Simulation summary

| compound | symmetry | case | experiment | functional | calculated E_g [eV] |
|---|---|---|---|---|---|
| C18H10Cl2O2S2 | P-1 | at 2 GPa | C18H10Cl2O2S2 (P-1) at ambient pressure: optical gap = 2.08 eV (295 K, optical spectroscopy) | GW (G0W0 from HSE06) | 3.03 |
| C10F8 | P21/c | - | - | DD-r²SCANH | 5.88 |
| CsCuSe | P63/mmc | - | - | r²SCANh | 1.34 |
| NbZr₅C₅ | C2/m | uniaxially strained by +1.5% along [001] | - | hybrid DFT (HSE06) | 0.00 |
| NiPt | P2₁3 | - | Pt0.5Ni0.5 (alloy, disordered fcc, Fm-3m): band gap = 0 eV (a metal, no gap) | hybrid DFT (HSE06) | 0.00 |
| Zn₂SrK₂S₄ | C2/m | - | - | RS-DDH | 3.86 |
| CdMg₂I₆ | C2/m | - | - | HSE06+D3 | 3.47 |
| Rb₂SbSeCl₅ | I4mm | applied [110]–[001] shear of +3.38% | - | DFT (r2SCAN) | 0.25 |
| InPd | Pm3̄m | (110) in-plane biaxial strain of +1.2% | unstrained InPd (B2, Pm-3m): band gap = 0 eV (a metal, no gap) | DFT (LDA) | 0.00 |
| Si₃Sb₄ | P4̄3m | - | - | DFT (r2SCAN) | 0.00 |
| ordered In₁.₅Ga₀.₅PBi | Amm2 | - | - | CAM-B3LYP | 0.94 |
| ScGeSe₃ | Cmc2₁ | - | - | DFT (LDA) | 0.00 |
| ordered In₀.₂Al₀.₈P₀.₈As₀.₂ | R3m | same cell size and shape as GaAl₄P₄As | - | DFT (r2SCAN) | 1.40 |
| Si₃N | Cmmm | - | - | optPBE-vdW | 0.00 |
| In₂YKCl₆ | R3 | - | - | hybrid DFT (HSE06) | 4.69 |
| VKCs₂I₆ | Fm3̄m | - | - | TM | 0.00 |
| GaCrSe₃ | P2₁/m | ferromagnetically ordered | - | DFT (LDA) | 0.61 |
| ScO2 | C2/m | - | - | HSE12 | 5.80 |
| Pt₁₂Rh₂Ir | I4/m | at p = 5 GPa | - | vdW-DF3-opt2 | 0.00 |
| Pt₃Sn₂S₅Se₅ | P3m1 | at p = 8 GPa | - | TPSS | 0.00 |
| V₄N | Pm3̄m | (110) in-plane biaxial strain of -1% | - | PBEsol+DMFT | 0.00 |
| cesium hexafluorogermanate (Cs₂GeF₆) | Fm3̄m | - | - | evGW@r²SCAN | 12.09 |
| CFC-12 (CCl₂F₂) | Fdd2 | at p = 2 GPa | - | r²SCAN+D3(BJ) | 6.08 |
| ReNbTaS₆ | Cm | - | - | r²SCAN+D3(BJ) | 0.00 |
| body-centered cubic thallium | - | - | Tl (P63/mmc): band gap = 0 eV (a metal, no gap) | DFT (PBEsol) | 0.00 |
| GaAg₂Zr | Fm3̄m | - | - | hybrid DFT (HSE06) | 0.00 |
| Rb3TaTe4 | I-43m | - | - | vdW-DF2 | 1.31 |
| In₅GaP₃Sb₃ | Pmm2 | - | - | DFT (PBEsol) | 0.00 |
| C13H10N4O5 | C2 | at 2 GPa | - | HSE06+D3(BJ) | 2.70 |
| W₂NbTa₃C₃ | P3m1 | P3m1 atomic arrangement with 25% mixed pairs | - | HSEsol | 0.00 |
| Ge₂N₂O | Cmc2₁ | uniaxially strained by -0.75% along [100] | - | hybrid DFT (HSE06) | 4.58 |
| Ga2Al5As4Sb3 | R3m | - | - | vdW-DF2 | 0.00 |